DFT results

According to LC-ωPBE, Sr2ZnSn2OS6 [P-421m] (on the r2SCAN structure) has a calculated smallest direct band-gap energy E_g,dir of 8.19 eV. Experimentally, it has a band gap of 3.52 eV.
At the optB86b-vdW level, iron disilicide (FeSi2) [Cmce] shows a calculated band-gap energy of 0.69 eV. Experimentally, it has a band gap of 0.88 eV (thermal gap extrapolated to 0 K, intrinsic resistivity).
According to r2SCANh, barium gadolinium niobate (Ba2GdNbO6) [I4/m] has a lattice parameter a of 5.982 Å and a c-axis lattice parameter of 8.546 Å. Experimentally, it has a = 5.994, c = 8.511 Å (tetragonal).
According to r2SCAN0, antiferroelectric orthorhombic lead hafnate has a cell volume per atom of 14.0 Å³ per atom. Experiment gives it a volume of 13.97 Å³/atom (diffraction).
According to revPBE+D3, wurtzite AlN [P63mc] (remark: of the electrons alone, at long wavelengths) has a refraction index of 2.12 and a birefringence of 0.0532. Experiment gives it a refractive index of 2.15 (wurtzite, 300 K, infrared).
According to DFT-LDA, rubidium copper vanadium sulfide (RbCu2VS4) [Ama2] has a heat of formation of -0.88 eV/atom.
At the B3LYP level, BaH2 [Pnma] shows a heat of formation of -0.65 eV/atom. In the lab, it shows a formation enthalpy of -40.9 kcal/mol (distorted PbCl2 type).
At the LC-ωPBE level, barium mercury sulfide (BaHgS2) [Pmc21] (lattice parameters and atomic positions from r2SCAN+rVV10) shows a calculated band-gap energy of 6.57 eV.
At the BEEF-vdW level, dimorphite (tetraarsenic trisulfide) shows a stiffness matrix element C33 of 5.8 GPa, a stiffness matrix element C44 of 2.6 GPa and a stiffness matrix element C66 of 2.7 GPa.
According to DD-r2SCANH with spin-orbit coupling, jalpaite Ag3CuS2 (at the r²SCAN equilibrium geometry) has a calculated band-gap energy of 1.01 eV. In the lab, Ag3CuS2 (I41/amd) shows a band gap of 1.05 eV (room-temperature tetragonal, powder, 300 K, diffuse reflectance).
According to GGA-PBE, neodymium aluminate (NdAlO3) [R-3c] has a static dielectric constant of 27.3. Experimentally, it has a static permittivity of 22.5 (approximate).
According to r2SCAN meta-GGA, SrMg3SiN4 [I41/a] has a heat of formation of -1.18 eV/atom.
According to r2SCAN with independent particles and HSE06's gap, antifluorite magnesium germanide [Fm-3m] (at the r²SCAN equilibrium geometry) has a high-frequency dielectric constant of 13.1. In experiments on it, the electronic permittivity is 13.9.
At the DFT-LDA level, intermetallic Mn3Sn [P63/mmc] shows a longitudinal acoustic velocity (v_L) of 5.42 km/s, a speed of sound (shear) of 2.57 km/s and a Debye characteristic temperature of 360 K.
At the RPBE level, uranium trisilicide (USi3) [Pm-3m] shows a μ_spin(U) of 0.00 μ_B.
At the r2SCAN+D4 level, Heusler Co2TiAl (remark: in its own antiferromagnetic order) shows a magnetic moment per atom of 0.00 Bohr magnetons per atom. Experiment gives Co2TiAl (Fm-3m) a saturation moment per atom of 0.1875 μB (5 K, SQUID magnetometry).